We ran DFT-LDA on YCo2B2 (I4/mmm) and found that its calculated E_gap is 0.00 eV. When RuIrAgCu (P3m1) is calculated with PET-MAD-S 1.6 (machine-learned potential), the cell volume per atom is 14.2 Å^3/atom. We ran SevenNet-l3i5 (machine-learned potential) on AlScN2 (P3m1) (+2.4% biaxial strain in the (0001) plane) and found that its strain energy is 9.313 meV/atom and its mean in-plane stress σ∥ (positive = tensile) is 4.425 GPa. When hexagonal ZnS (at 5 GPa) is calculated with r2SCAN meta-GGA, the hole eff. mass (directional harmonic avg.) is 0.480 m_0. Experiment gives ZnS (P63mc) at ambient pressure a hole mass of 1.4 m_e (along c, top). We ran DFT (PBEsol) on antifluorite Li2Se (Fm-3m) and found that its cell volume per atom is 17.5 Å^3/atom. When Li2Se (Fm-3m) is measured, the volume is 18.05 Å³/atom (diffraction). We ran PW91 on K4ICl3 (Pm-3m) and found that its CBM effective mass is 0.42 m_0. When NiZr2 (I4/mcm) (-1.2% uniaxial strain along [100]) is calculated with PET-OMAD-S (machine-learned potential), the cell volume per atom is 17.7 Å^3/atom. As measured, unstrained NiZr2 (I4/mcm) has a volume of 18.32 Å³/atom (diffraction). We ran PBE+D3 on Si2As2O (Cmc2_1) and found that its CBM effective mass is 0.38 m_0. We ran DFT (PBEsol) on Zn2SSe (P3m1) (-0.5% biaxial strain in the (0001) plane) and found that its ε⊥ (normal to the (0001) plane) is 0.315 %. We ran r2SCAN meta-GGA on Cu (+1.6% biaxial strain in the (001) plane, other dimensions held) and found that its basal-plane resistivity scaling figure of merit (ρ0λ) is 6.693 10⁻¹⁶ Ω m², its bulk resistivity × MFP, c direction is 6.746 10⁻¹⁶ Ω m², its strain energy is 5.920 meV/atom and its mean in-plane stress σ∥ (positive = tensile) is 4.981 GPa. We ran DFT (PBEsol) on B1 YAs (-3% biaxial strain in the (001) plane) and found that its resistivity ρ at 300 K is 16.7 μΩ·cm. When TiN (on the lattice of HfN) is calculated with r2SCAN meta-GGA, the near-Fermi-level density of states (DOS, window half-width ≈ 0.2 eV) is 0.554 states/eV per atom, the mean Fermi velocity ⟨vF⟩ is 5.734 10⁵ m/s, the Drude plasma energy ħω_p averaged over directions is 6.526 eV and the (ρλ)_avg over directions is 6.856 10⁻¹⁶ Ω m². In the lab, unstrained TiN (Fm-3m) shows a plasma energy of 7 eV.